Computed values

Within optB88-vdW, CoNi3Si4 in R3, No. 146 is found to have an electronic density of states near the Fermi level (within about 0.4 eV) of 0.352 states/eV per atom. A neutral Se-on-Pb antisite in rock-salt PbSe in Fm-3m (32-atom cell) was studied in DFT (PBE), where its average outward displacement of the defect's nearest neighbors equals -0.051 Å and its maximum displacement of a host atom from its unrelaxed position equals 0.051 Å. An oxygen atom occupying a nitrogen lattice site (ON) (site 8 of 8) in ordered W0.25Mo0.75N in P3m1, No. 156 (dopant: O, 12.5%) was studied in DFT-LDA, where its electronic density of states near the Fermi level (within about 0.4 eV) equals 0.450 states/eV per atom. The (100) surface of HfTiSi2 in Pmn21 (7.4 Å film) was studied in revPBE, where its electronic density of states near the Fermi level (within about 0.2 eV) equals 0.584 states/eV per atom. The (100) surface plane of Lu2Al2GeSi in Imm2, No. 44 (thickness t = 5.9 Å) was studied in RPBE+D3 (remark: doubtful: the cell's symmetry or starting geometry may have kept it from a lower structure), where its electronic density of states near the Fermi level (within about 0.2 eV) equals 0.682 states/eV per atom. A 2D sheet of AgCrP2Se6 in C2, No. 5 (layer count 2) was studied in DFT (PBE), where its ionisation energy equals 5.16 eV. Within DFT (PBEsol), the (11-20) surface plane of ZnSiCS in R3m, No. 160 (thickness t = 9.9 Å) is found to have an electron affinity of 4.01 eV. In the lab, undoped Ga2O3 (β, C2/m) shows a band gap of 4.6 eV. Within DFT (PBE), a neutral vacancy on the oxygen sublattice (VO) (site 2 of 3) in Ga2O3 in P-1, No. 2 (supercell of 30 atoms) is found to have a calculated maximum bandgap in the neighbourhood of the Fermi energy of 1.767 eV and a calculated occupied-unoccupied gap of 1.767 eV. Measurements on W0.5Mo0.5S2 (alloy, P63/mmc) find a band gap of 1.4 eV (photoluminescence at ambient conditions). ordered W0.5Mo0.5S2 in Pmma, No. 51 was studied in rev-vdW-DF2, where its calculated band gap equals 0.83 eV. The (10-10) surface of CdS in P63mc (10.9 Å film) was studied in PET-MAD-S 1.6 (machine-learned potential), where its surface formation energy equals 0.50 J m-2. Within HSE06 hybrid DFT, the (11-20) surface plane of CuPt-type Ga0.5In0.5As (thickness t = 6.2 Å) is found to have an electron affinity of 4.40 eV. An oxygen atom occupying a phosphorus lattice site (OP) (site 1 of 3) in GaAl5P3As3 in P3m1, No. 156 (1 of 9 replaced) was studied in DFT (PBEsol) (remark: doubtful), where its net spin magnetic moment per cell equals 0.250 Bohr magnetons and its largest atomic spin magnetic moment equals 0.027 Bohr magnetons. The (010) surface plane of ordered NiSi0.5Ge0.5 in Pmc21, No. 26 (thickness t = 11.3 Å) was studied in DFT (PBEsol), where its electronic density of states near the Fermi level (within about 0.2 eV) equals 0.483 states/eV per atom. The (110) surface plane of tetragonal AgGaS2 (thickness t = 6.1 Å) was studied in PET-MAD-S 1.6 (machine-learned potential), where its surface formation energy equals 0.48 J m-2. A neutral hydrogen interstitial (H(i)) in ordered Sn0.125Si0.375Ge0.5 in Amm2, No. 38 (32-atom supercell, elemental reference states) was studied in r2SCAN meta-GGA (remark: doubtful: it includes the strain energy of another functional's geometry), where its defect formation energy equals 1.38 eV. The (100) surface plane of Zn5S2Se2Te in Imm2, No. 44 (thickness t = 6.0 Å) was studied in r2SCAN+D3(BJ), where its calculated band gap equals 1.80 eV. When Cr (bcc, Im-3m) is measured, the mean surface energy is 2.2 J/m². The (001) surface plane of alpha-Cr (thickness t = 5.6 Å) was studied in r2SCAN meta-GGA (remark: doubtful: it includes the strain energy of another functional's geometry), where its surface formation energy equals 3.80 J m-2. An aluminum atom occupying a silicon lattice site (AlSi) (next to 1 Ge and 3 Si) in ordered Ge0.25Si0.75 in P3m1, No. 156 (1 of 27 replaced) was studied in r2SCAN meta-GGA (remark: doubtful), where its substitutional energy equals 0.54 eV. As measured, WC (P-6m2) has a = 2.906, c = 2.839 Å (δ-WC, hexagonal, 298 K) and a density of 15.72 g/cm³ (hexagonal). Within DFT (PBE), hexagonal WC is found to have a cell length a of 2.920 Å, a cell parameter along the c axis of 2.846 Å, a volumetric mass density of 15.47 g cm⁻³, a nearest-neighbor distance averaged over all atoms of 2.206 Å and a mean W–neighbor distance (6 nearest neighbors) of 2.206 Å. The (010) surface of InSn in Cmme (6.9 Å film) was studied in r2SCAN meta-GGA, where its surface formation energy equals 0.40 J m-2. A fluorine atom occupying an oxygen lattice site (FO) in alpha-LiGaO2 in R-3m, No. 166 (1 of 14 replaced) was studied in SevenNet-l3i5 (machine-learned potential), where its substitutional energy equals 0.09 eV. When SnS2 (P-3m1) is measured, the electron affinity is 4.2 eV. Within MS2, the (110) surface of SnS2 in I-42d (11.7 Å film) is found to have an electron affinity of 4.77 eV. Within PET-OMat-S (machine-learned potential), ordered SnS0.5Te0.5 in R-3m, No. 166 is found to have an E_form of -0.34 eV/atom. Ir2RhAl3 in P-3m1, No. 164 was studied in DFT (PBE), where its volumetric mass density equals 11.51 g cm⁻³, its nearest-neighbor distance averaged over all atoms equals 2.603 Å, its cell length a equals 4.259 Å, its cell parameter along the c axis equals 5.220 Å, its mean Ir–neighbor distance (8 nearest neighbors) equals 2.609 Å and its mean Rh–neighbor distance (8 nearest neighbors) equals 2.607 Å.